Formula; Symmetry; Functional; Result; observed
rhombohedral PtCoO2; R-3m, #166; DFT-PBEsol; "cell length a 2.806 angstrom; unit cell dimension c 17.72 angstrom; density ρ 11.79 g cm⁻³; mean distance to the closest neighbouring atom 1.911 angstrom; smallest interatomic separation 1.886 angstrom"; a = 2.823, c = 17.808 Å (delafossite, hexagonal setting, powder XRD)
SnGeSi2O8; Cmmm; DFT-HSE06; "computed widest DOS gap near the Fermi level EF 4.097 eV; computed E_gap (HOMO-LUMO) 4.097 eV"; -